DFT results

compound; symmetry; case; method; remark; result; expt.
trigonal C1 Si1 Sn1 Ta1; P3m1; -; SCAN; -; density of states within about 0.4 eV of the Fermi level 0.666 states/eV per atom; -
monoclinic Cr3Se4; -; [010] axis strained uniaxially by -1%; GGA-PBE; -; "density of states within about 0.2 eV of the Fermi level 0.328 states/eV per atom; spin polarisation near the Fermi level 73.41 %; largest spin moment on one atom 3.366 μB; energy relative to the unstrained cell 0.599 meV/atom; uniaxial stress, positive in tension -0.917 GPa"; unstrained Cr3Se4 (C2/m): ordered moment 4 μB (for Cr, 4.2 K, Cr I site)
tetragonal Cl12 Cs4 Sn1 Ti1; P4/mmm; -; GGA-PBEsol; -; volume 30 Å³ per atom; -
HfWCN; P3m1; -; PET-OMAD-S (machine-learned potential); -; volume 11 Å³ per atom; -
half-Heusler TaFeSb; -; (001) biaxial strain, ε∥ = +1%, ε⊥ = 0; GLLB-SC; doubtful; electron effective mass 0.38 electron masses; -
RuCoSi4; R-3m; -; GGA-PBE; -; volume 14 Å³ per atom; -
fluorite-type NiSi2; -; (111)-plane biaxial strain: +2%; SevenNet-l3i5 (machine-learned potential); -; volume 14 Å³ per atom; unstrained NiSi2 (Fm-3m): volume 13.17 Å³/atom (diffraction)
orthorhombic Al1 B3 N4; Pmm2; -; GFN1-xTB (tight binding); doubtful: it relaxed to a cell whose proportions differ from the given one's by over 8%; electron effective mass 1.33 electron masses; -
orthorhombic O1 Sr1 Te1 Zn1; Cmcm; -; revPBE+D3(BJ); -; hole mass (harmonic mean over directions) 0.323 m_e; -
hexagonal As2 Hg3 P1 Sr3; P-6; -; PBE+SOC; -; density of states within about 0.2 eV of the Fermi level 0.376 states/eV per atom; -
orthorhombic Ge2 O6 Sn1; C222; in the SnSi2O6 lattice; HSE06@PBE; -; computed smallest direct gap 4.598 eV; -
trigonal ordered AlAs0.5Sb0.5; P3m1; -; MACE-MPA-0 (machine-learned potential); -; formation energy -0.3 eV per atom; -
cubic C1 Lu1 Ru3; Pm-3m; (110)-plane biaxial strain: +2.4%; SevenNet-0 (machine-learned potential); -; "energy relative to the unstrained cell 12.52 meV/atom; mean in-plane stress, positive in tension 5.973 GPa"; -
trigonal ordered In0.25Ga0.75Se0.75S0.25; P3m1; (0001)-plane biaxial strain: +1.5%; PBE+D3(BJ); -; electron effective mass 0.10 electron masses; -
Sn2W2Se5Te3; P3m1; -; PET-MAD-S 1.6 (machine-learned potential); doubtful: it includes the strain energy of another functional's geometry; formation energy -0.1 eV per atom; -
orthorhombic ordered BaSi1.5Ge0.5; Imm2; [010] axis strained uniaxially by +3%; r2SCAN meta-GGA; -; density of states within about 0.2 eV of the Fermi level 0.307 states/eV per atom; -
tetragonal Ag1 Cl2 Cu1; P-4m2; -; GGA-PBE; -; electron effective mass 0.20 electron masses; -
FeRu; Pm-3m; -; revPBE; -; volume 13 Å³ per atom; -
orthorhombic ordered RuBr1.5I1.5; Amm2; (100)-plane biaxial strain: +1.2%; PBE+D3(BJ); -; computed band gap 0.0 eV; -
NaNbS2; P63/mmc; +1.5% biaxial strain in the (10-10) plane; GGA-PBEsol; doubtful; electron effective mass 0.56 electron masses; -
tetragonal Co1 Mn1 O6 Sr2; P4/mmm; (110) biaxial strain, ε∥ = -1.5%, ε⊥ = 0; PET-OMat-S (machine-learned potential); -; "energy relative to the unstrained cell 5.013 meV/atom; mean in-plane stress, positive in tension -4.880 GPa"; -
monoclinic ordered In0.5GaAl0.5O3; Cm; -; SevenNet-l3i5 (machine-learned potential); without LO-TO splitting; highest zone-center phonon 700 cm⁻¹; -
hexagonal ordered Si0.5Ge0.5O2; P6_3mc; -; GGA-PBEsol; -; "density 2.359 g/cm³; mean distance to the nearest neighbour 1.638 Å"; -
hexagonal ordered Ge0.5Si0.5C; P-6m2; [0001] axis strained uniaxially by -0.5%; PBEsol+D3(BJ)-ATM; -; "lowest optical phonon at the zone centre (negative if imaginary) 52.68 cm⁻¹; mean electronic relative permittivity 10.02; long-wavelength refractive index (mean over directions) 3.166"; -